Calculated properties

Q: What does PET-MAD-S 1.6 (machine-learned potential) give for ordered W0.75Mo0.25O3 (Pmm2, #25) (-1.6% biaxial strain in the (001) plane)?
A: The lowest optical phonon frequency at Γ (imaginary shown as negative) is -122.1 1/cm.

Task: estimate the PBE result for PtNi3Si4 (P21, #4) (+1.5% uniaxial strain along [001]) (remark: doubtful).
Answer: energy difference ΔE with respect to the unstrained lattice 1.053 meV/atom

Q: What does PBEsol give for Ti3AlC2 (P63/mmc)?
A: The crystal density is 4.326 g/cm^3, the average nearest-neighbor distance is 2.218 Å, the unit-cell edge length a is 3.053 Å, the c is 18.51 Å and the mean first-shell distance at the Ti site is 2.121 Å.
As measured, it has a density of 4.21 g/cm³ and a = 3.072 Å (hexagonal MAX phase (312), synchrotron powder XRD).

Q: What does PBE+D3(BJ) give for VPBr (P-6m2, #187)?
A: The ΔHf is -0.30 eV/atom.

Q: What does rev-vdW-DF2 give for InBN2 (Amm2, #38)?
A: The mean density of states in a window of roughly ±0.4 eV centred on EF is 0.273 states/eV per atom.

Q: What does PBE0@PBE give for Na4RuIrO6 (C2) (at 4 GPa)?
A: The magnetic moment per atom is 0.25 Bohr magnetons per atom.

Q: What does HSE06 give for CrO3 (Ama2, #40) (-1.2% biaxial strain in the (001) plane)?
A: The computed band-gap energy is 3.33 eV.
In the lab, unstrained CrO3 (Ama2) shows an optical gap of 2.0 eV (crystalline).

Q: What does PBEsol give for Sn3Pb5Si4 (P3m1)?
A: The V/N is 29.0 Å³/atom.

Q: What does vdW-DF-cx give for CdCl2-type CoCl2 (R-3m) (-0.8% uniaxial strain along [11-20])?
A: The lowest optical phonon frequency at Γ (imaginary shown as negative) is 162.6 1/cm.

Task: estimate the PBEsol result for Ga2AlN3 (P3m1, #156) (-3% uniaxial strain along [11-20]).
Answer: electron band mass 0.23 m₀

Task: estimate the PET-OMat-S (machine-learned potential) result for Pb7S4Se3 (R-3m, #166) (+1.5% uniaxial strain along [0001]).
Answer: energy difference ΔE with respect to the unstrained lattice 0.800 meV/atom and applied uniaxial stress (σ > 0 for tension) 0.620 GPa

Task: estimate the PBEsol result for TiO2 (P42/nmc, #137).
Answer: V/N 9.7 Å³/atom
Experiment gives TiO2 (P42/mnm) a volume of 10.41 Å³/atom (diffraction).

Task: estimate the PBE+D3(BJ) result for Ge2SiN4 (P21/m, #11).
Answer: computed minimum direct band gap 3.003 eV

Task: estimate the PBE result for IrS2 (P42/mnm, #136).
Answer: V/N 17.9 Å³/atom
Experimentally, IrS2 (Pnma) has a volume of 16.54 Å³/atom (diffraction).

Q: What does rev-vdW-DF2 give for NbMoSe4 (P-6m2) (at 6 GPa)?
A: The density of states at the Fermi level is 0.452 states/eV per atom.

Q: What does LDA give for In3Ga2AlN6 (Cm, #8) (+1% uniaxial strain along [001])?
A: The electron band mass is 0.08 m₀.

Task: estimate the PBEsol result for AgPt7 (Fm-3m) (remark: doubtful).
Answer: mean density of states in a window of roughly ±0.2 eV centred on EF 1.234 states/eV per atom

Q: What does PET-MAD-S 1.6 (machine-learned potential) give for GeGa2Te4 (I-4m2, #119) (on the lattice of GeSc2Te4) (remark: without LO-TO splitting)?
A: The highest Γ-point phonon frequency is 180 1/cm.

Q: What does PET-OMAD-S (machine-learned potential) give for PbSbAsO6 (P312, #149) (-1.2% biaxial strain in the (0001) plane)?
A: The energy difference ΔE with respect to the unstrained lattice is 3.593 meV/atom and the average of the two in-plane principal stresses (tension taken as positive) is -3.486 GPa.

Q: What does LDA give for Ti2Te3 (P-31c, #163) (+1.6% uniaxial strain along [0001])?
A: The computed band-gap energy is 0.00 eV.

Q: What does LAK give for O3-type NaCoO2?
A: The V/N is 9.5 Å³/atom.

Q: What does GW (G0W0@PBE) give for Ge2TeSe (Pmc21)?
A: The computed band-gap energy is 0.56 eV.

Task: estimate the PBE result for PbZrO3 (Amm2, #38).
Answer: computed band-gap energy 2.71 eV

Q: What does rVV10 give for Sn4SSeTe2 (Pm, #6)?
A: The V/N is 31.2 Å³/atom.

Task: estimate the PBE result for cotunnite-type SrH2.
Answer: directional harmonic mean hole mass ⟨1/mh*⟩⁻¹ 3.692 m₀

Task: estimate the PBEsol result for ZrAs2 (Pnma, #62) (+4.5% biaxial strain in the (100) plane).
Answer: mean density of states in a window of roughly ±0.4 eV centred on EF 0.243 states/eV per atom

Task: estimate the vdW-DF2 result for ZrS2 (P-3m1, #164) (remark: without LO-TO splitting).
Answer: highest Γ-point phonon frequency 305 1/cm
As measured, ZrS2 (P-3m1) has a highest zone-centre phonon of 332.7 cm⁻¹ (1T trigonal (phase I), powder, Raman scattering).

Q: What does PBEsol give for Ag2Li3F5 (I4/mmm, #139) (at 4.5 GPa)?
A: The unit-cell edge length a is 2.877 Å, the c is 23.70 Å, the crystal density is 5.611 g/cm^3, the average nearest-neighbor distance is 2.006 Å, the minimum distance from Ag to its nearest neighbors is 2.312 Å and the longest Ag bond length in the first coordination shell is 2.312 Å.

Task: estimate the r2SCAN result for Fe3Ni (Fm-3m, #225) (at 6 GPa).
Answer: magnetic moment per atom 2.27 Bohr magnetons per atom

Q: What does Stillinger-Weber (force field) give for HgZnS2 (R3m) (-2.4% biaxial strain in the (11-20) plane)?
A: The energy difference ΔE with respect to the unstrained lattice is 11.33 meV/atom and the average of the two in-plane principal stresses (tension taken as positive) is -3.455 GPa.

Task: estimate the PBEsol result for Cd3SeTe2 (C2/m, #12).
Answer: ΔHf -0.31 eV/atom

Task: estimate the LDA result for PbHgSeTe (P3m1).
Answer: V/N 34.4 Å³/atom